Simulation summary

Within DFT (PBEsol), RbCu3SSe (P3m1, no. 156) (constrained to the CsCu3SSe lattice) (remark: without LO-TO splitting) is found to have a highest-frequency Γ mode without LO–TO splitting of 405 cm⁻¹. HfSTe (P3m1, no. 156) was studied in r2SCAN+D3(BJ) (remark: without LO-TO splitting), where its highest-frequency Γ mode without LO–TO splitting equals 297 cm⁻¹. Within rVV10, ordered Hf0.6Ti0.4S0.2Se1.8 (P3m1, no. 156) (remark: without LO-TO splitting) is found to have a highest-frequency Γ mode without LO–TO splitting of 298 cm⁻¹. ordered MgSnSe1.5Te0.5 (Cm, no. 8) was studied in PET-OMAD-S (machine-learned potential) (remark: without LO-TO splitting), where its highest-frequency Γ mode without LO–TO splitting equals 240 cm⁻¹. Y2In (P63/mmc, no. 194) (+2.4% strain along [1-100], no Poisson relaxation) was studied in r2SCAN meta-GGA (remark: without LO-TO splitting), where its highest-frequency Γ mode without LO–TO splitting equals 161 cm⁻¹. Within r2SCAN meta-GGA, BaWAs3 (C2/m, no. 12) (at a pressure of 3 GPa) (remark: without LO-TO splitting) is found to have a highest-frequency Γ mode without LO–TO splitting of 299 cm⁻¹. Within HSE06 hybrid DFT, PtGeSi (Imm2, no. 44) (remark: without LO-TO splitting) is found to have a highest-frequency Γ mode without LO–TO splitting of 264 cm⁻¹. ordered TiMoS2.5Se1.5 (P3m1, no. 156) was studied in r2SCAN+D3(BJ) (remark: without LO-TO splitting), where its highest-frequency Γ mode without LO–TO splitting equals 446 cm⁻¹. Within r2SCAN meta-GGA, ordered BeGeP1.5Sb0.5 (C2, no. 5) (remark: without LO-TO splitting) is found to have a highest-frequency Γ mode without LO–TO splitting of 581 cm⁻¹. 10H-ZnS (P63mc, no. 186) (-1.5% (11-20) biaxial strain) was studied in DFT (PBEsol) (remark: without LO-TO splitting), where its highest-frequency Γ mode without LO–TO splitting equals 347 cm⁻¹. Measurements on unstrained ZnS (F-43m) find a highest zone-centre phonon of 277.5 cm⁻¹ (16 K, Raman scattering). LiCu2Si (Fm-3m) (at 15 GPa) was studied in DFT-LDA (remark: without LO-TO splitting), where its highest-frequency Γ mode without LO–TO splitting equals 520 cm⁻¹. Sc2SbAs (R-3m) was studied in DFT (PBEsol) (remark: without LO-TO splitting), where its highest-frequency Γ mode without LO–TO splitting equals 255 cm⁻¹. Within rev-vdW-DF2, AuGaSe2 (P-4m2, no. 115) (remark: without LO-TO splitting) is found to have a highest-frequency Γ mode without LO–TO splitting of 236 cm⁻¹. Pb2SiO4 (I4/mmm, no. 139) was studied in HSE06 hybrid DFT (remark: without LO-TO splitting), where its highest-frequency Γ mode without LO–TO splitting equals 718 cm⁻¹. ordered Mg0.25Zn0.75S0.25Te0.75 (R3m, no. 160) was studied in r2SCAN+D3(BJ)-ATM (remark: without LO-TO splitting), where its highest-frequency Γ mode without LO–TO splitting equals 336 cm⁻¹. Within r2SCAN+D3(BJ), TiWS2Te2 (P3m1, no. 156) (remark: without LO-TO splitting) is found to have a highest-frequency Γ mode without LO–TO splitting of 399 cm⁻¹.